PtPdCo2Si4 (Pm) by PBE -> a 5.303 Å, unit cell dimension b 3.417 Å, unit-cell parameter c 5.939 Å, density ρ 8.206 g/cm^3, ⟨d_NN⟩ 2.326 Å, conventional unit-cell parameter β 90.78 deg
Cr2TlB2 (Pnnm, #58) by PBE -> a 7.399 Å, unit cell dimension b 11.29 Å, unit-cell parameter c 2.980 Å
BiFeO3 (R3c, #161), FM by PBEsol -> a 5.454 Å, unit-cell parameter c 13.38 Å, density ρ 9.043 g/cm^3, ⟨d_NN⟩ 2.027 Å; vs experimental value: BiFeO3 (R3c): density 8.37 g/cm³; BiFeO3 (R3c): a = 5.572, c = 13.835 Å (10 K, diffraction)
ordered In0.4Ga0.6P (R3m, #160), under biaxial strain of -1.5% in the (0001) plane by PBEsol -> a 3.909 Å, unit-cell parameter c 49.22 Å, density ρ 4.541 g/cm^3, ⟨d_NN⟩ 2.379 Å, minimum first-shell distance around In 2.471 Å, maximum distance from In to its first-shell neighbors 2.536 Å
Co2GeS2Se (P21, #4) by PBEsol -> a 5.521 Å, unit cell dimension b 5.518 Å, unit-cell parameter c 5.530 Å, density ρ 6.577 g/cm^3, ⟨d_NN⟩ 2.243 Å, conventional unit-cell parameter β 91.50 deg
Pt3NiGe2Si2 (Pm, #6), +2.4% strain applied along the [001] axis by PBEsol -> a 5.479 Å, unit cell dimension b 7.129 Å, unit-cell parameter c 6.135 Å, density ρ 11.72 g/cm^3, ⟨d_NN⟩ 2.406 Å, minimum first-shell distance around Si 2.348 Å
Cu2ZnSnO4 (P-3m1, #164) by PBEsol -> a 3.233 Å, unit-cell parameter c 11.48 Å, density ρ 5.995 g/cm^3, ⟨d_NN⟩ 1.894 Å
α′-NaV2O5, pressurized to 12 GPa by PBEsol -> a 3.665 Å, unit cell dimension b 11.25 Å, unit-cell parameter c 3.823 Å, density ρ 4.318 g/cm^3, ⟨d_NN⟩ 1.817 Å, minimum first-shell distance around V 1.637 Å; vs experimental value: NaV2O5 (alpha' high-temperature orthorhombic, Pmmn): a = 11.316, b = 3.611, c = 4.797 Å (300 K, X-ray diffraction, on the paper's own axes); NaV2O5 (α', Pmn21) at ambient pressure: density 3.42 g/cm³ (directly measured density)
K2MnS2 (Ibam, #72), +1.6% strain applied along the [100] axis by PBEsol -> a 6.896 Å, unit cell dimension b 12.43 Å, unit-cell parameter c 6.148 Å, density ρ 2.486 g/cm^3, ⟨d_NN⟩ 2.696 Å, minimum first-shell distance around S 2.407 Å; vs experimental value: K2MnS2 (Ibam): a = 6.932, b = 12.636, c = 6.179 Å (diffraction, on the paper's own axes)
WS2, freestanding sheet by PBEsol -> a 3.146 Å, ⟨d_NN⟩ 2.399 Å, thickness between the outermost atoms 3.135 Å
Tl2ZnBr4 (P21, #4) by PBE -> a 7.511 Å, unit cell dimension b 7.732 Å, unit-cell parameter c 9.255 Å, density ρ 5.167 g/cm^3, ⟨d_NN⟩ 2.693 Å, conventional unit-cell parameter β 108.4 deg
KTaO3 (Amm2, #38) by PBE -> a 4.026 Å, unit cell dimension b 5.704 Å, unit-cell parameter c 5.706 Å, density ρ 6.795 g/cm^3; vs experimental value: KTaO3 (cubic perovskite, Pm-3m): density 7.012 g/cm³
AgInBi (Imm2), -2% uniaxial strain along [010] by r²SCAN -> a 3.217 Å, unit cell dimension b 4.279 Å, unit-cell parameter c 10.89 Å, density ρ 9.563 g/cm^3, ⟨d_NN⟩ 3.111 Å, minimum first-shell distance around Bi 3.217 Å
Be9Hf6Ni8Ga6 (Fm-3m, #225) by PBE -> a 11.35 Å
CuZr (Cm), -2% biaxial strain in the (010) plane by PBEsol -> a 6.271 Å, unit cell dimension b 8.318 Å, unit-cell parameter c 5.277 Å, density ρ 7.769 g/cm^3, ⟨d_NN⟩ 2.624 Å, minimum first-shell distance around Zr 2.676 Å; vs experimental value: unstrained CuZr (amorphous): density 7.404 g/cm³
Ta2Nb4C3 (P-3m1, #164), -0.75% strain applied along the [1-100] axis by PBE -> a 3.115 Å, unit-cell parameter c 14.97 Å, density ρ 10.11 g/cm^3, ⟨d_NN⟩ 2.188 Å, minimum first-shell distance around Ta 2.186 Å, maximum distance from Ta to its first-shell neighbors 2.195 Å